Compound & Space group & System & measured & Functional & Remark & Result \\
\hline
Bi$_{2}$O$_{2}$Se & #166 & - & - & PBE+D3 & - & elastic stiffness constant C$_{11}$ 123.9 GPa; elastic stiffness constant C$_{12}$ 53.19 GPa; elastic stiffness constant C$_{13}$ 17.19 GPa; elastic stiffness constant C$_{33}$ 38.24 GPa; elastic stiffness constant C$_{44}$ -6.33 GPa \\
V6SnGe & P-6m2 & - & - & PET-OMAD-S (machine-learned potential) & - & elastic stiffness constant C$_{11}$ -513.1 GPa; elastic stiffness constant C$_{12}$ 897.4 GPa; elastic stiffness constant C$_{13}$ 103.5 GPa; elastic stiffness constant C$_{33}$ 310.0 GPa; elastic stiffness constant C$_{44}$ -27.03 GPa \\
bunsenite (NiO) & - & - & C11 = 334 GPa (read from graph), Poisson's ratio = 0.28 (single crystal, 298 K), longitudinal speed of sound = 6.58 km/s (298 K) & r²SCAN & not the ground state; doubtful & elastic stiffness constant C$_{11}$ 385.2 GPa; isotropic Poisson ratio (VRH) 0.301; longitudinal acoustic velocity (polycrystalline average) 7.178 km s⁻¹ \\
Pb4HgSnTe6 & P-3m1 & - & - & GGA-PBE & doubtful: the cell is unstable against strain in DFT & elastic stiffness constant C$_{11}$ -44.02 GPa; elastic stiffness constant C$_{12}$ 132.0 GPa; elastic stiffness constant C$_{13}$ 30.43 GPa; elastic stiffness constant C$_{33}$ 56.73 GPa; elastic stiffness constant C$_{44}$ -229.7 GPa \\
Ga2O2Se & I4/mmm & - & - & GGA-PBE & doubtful: the cell is unstable against strain in DFT & elastic stiffness constant C$_{11}$ 156.1 GPa; elastic stiffness constant C$_{12}$ 146.8 GPa; elastic stiffness constant C$_{13}$ 31.93 GPa; elastic stiffness constant C$_{33}$ 121.4 GPa; elastic stiffness constant C$_{44}$ -62.11 GPa \\
WAs & #109 & - & - & SevenNet-0 (machine-learned potential) & - & elastic stiffness constant C$_{11}$ 215.7 GPa; elastic stiffness constant C$_{12}$ 231.0 GPa; elastic stiffness constant C$_{13}$ 186.8 GPa; elastic stiffness constant C$_{33}$ 195.5 GPa; elastic stiffness constant C$_{44}$ 11.08 GPa \\
potassium bismuth fluoride KBiF6 & P4_2/mcm, tetragonal & - & - & SevenNet-l3i5 (machine-learned potential) & - & elastic stiffness constant C$_{11}$ 24.78 GPa; elastic stiffness constant C$_{12}$ 17.63 GPa; elastic stiffness constant C$_{13}$ 14.55 GPa; elastic stiffness constant C$_{33}$ 24.45 GPa; elastic stiffness constant C$_{44}$ -0.11 GPa \\
PbHgS$_{2}$ & #166 & - & - & MACE-MPA-0 (machine-learned potential) & - & elastic stiffness constant C$_{11}$ 59.54 GPa; elastic stiffness constant C$_{12}$ 74.70 GPa; elastic stiffness constant C$_{13}$ 48.78 GPa; elastic stiffness constant C$_{33}$ 82.94 GPa; elastic stiffness constant C$_{44}$ -13.40 GPa \\
Mg2AuSn & F-43m & - & - & PET-MAD-S 1.6 (machine-learned potential) & - & elastic stiffness constant C$_{11}$ 14.46 GPa; elastic stiffness constant C$_{12}$ 63.93 GPa; elastic stiffness constant C$_{44}$ -9.43 GPa \\
TaGe & #216 & - & - & GGA-PBEsol & doubtful: the cell is unstable against strain in DFT & elastic stiffness constant C$_{11}$ 104.9 GPa; elastic stiffness constant C$_{12}$ 93.83 GPa; elastic stiffness constant C$_{44}$ -15.24 GPa \\
ordered CaS$_{0.5}$Se$_{0.5}$ & #156 & on the lattice of Cd2SSe & - & SevenNet-0 (machine-learned potential) & - & elastic stiffness constant C$_{11}$ 69.85 GPa; elastic stiffness constant C$_{12}$ 68.18 GPa; elastic stiffness constant C$_{13}$ 68.42 GPa; elastic stiffness constant C$_{33}$ 47.40 GPa; elastic stiffness constant C$_{44}$ 0.93 GPa \\
BeY$_{2}$As$_{2}$Te & #187 & - & - & SevenNet-l3i5 (machine-learned potential) & doubtful: the cell is unstable against strain in DFT & elastic stiffness constant C$_{11}$ 73.76 GPa; elastic stiffness constant C$_{12}$ 33.04 GPa; elastic stiffness constant C$_{13}$ 43.37 GPa; elastic stiffness constant C$_{33}$ 126.3 GPa; elastic stiffness constant C$_{44}$ -13.23 GPa \\
Ni$_{3}$CuAl$_{4}$ & #123 & - & - & EAM (force field) & - & elastic stiffness constant C$_{11}$ 142.8 GPa; elastic stiffness constant C$_{12}$ 17.64 GPa; elastic stiffness constant C$_{13}$ 76.10 GPa; elastic stiffness constant C$_{33}$ 68.36 GPa; elastic stiffness constant C$_{44}$ 62.09 GPa \\
bcc Ni & - & - & - & PET-OMat-S (machine-learned potential) & doubtful: the cell is unstable against strain in DFT & elastic stiffness constant C$_{11}$ 155.8 GPa; elastic stiffness constant C$_{12}$ 221.9 GPa; elastic stiffness constant C$_{44}$ 156.6 GPa \\
Fe$_{2}$PtNi & #139 & - & - & SevenNet-0 (machine-learned potential) & - & elastic stiffness constant C$_{11}$ 96.62 GPa; elastic stiffness constant C$_{12}$ 101.6 GPa; elastic stiffness constant C$_{13}$ 100.3 GPa; elastic stiffness constant C$_{33}$ 255.1 GPa; elastic stiffness constant C$_{44}$ 70.34 GPa \\
LaScO3 & P3m1 & - & - & SevenNet-l3i5 (machine-learned potential) & doubtful: the cell is unstable against strain in DFT & elastic stiffness constant C$_{11}$ 162.5 GPa; elastic stiffness constant C$_{12}$ 129.5 GPa; elastic stiffness constant C$_{13}$ 56.48 GPa; elastic stiffness constant C$_{33}$ 100.3 GPa; elastic stiffness constant C$_{44}$ 48.12 GPa \\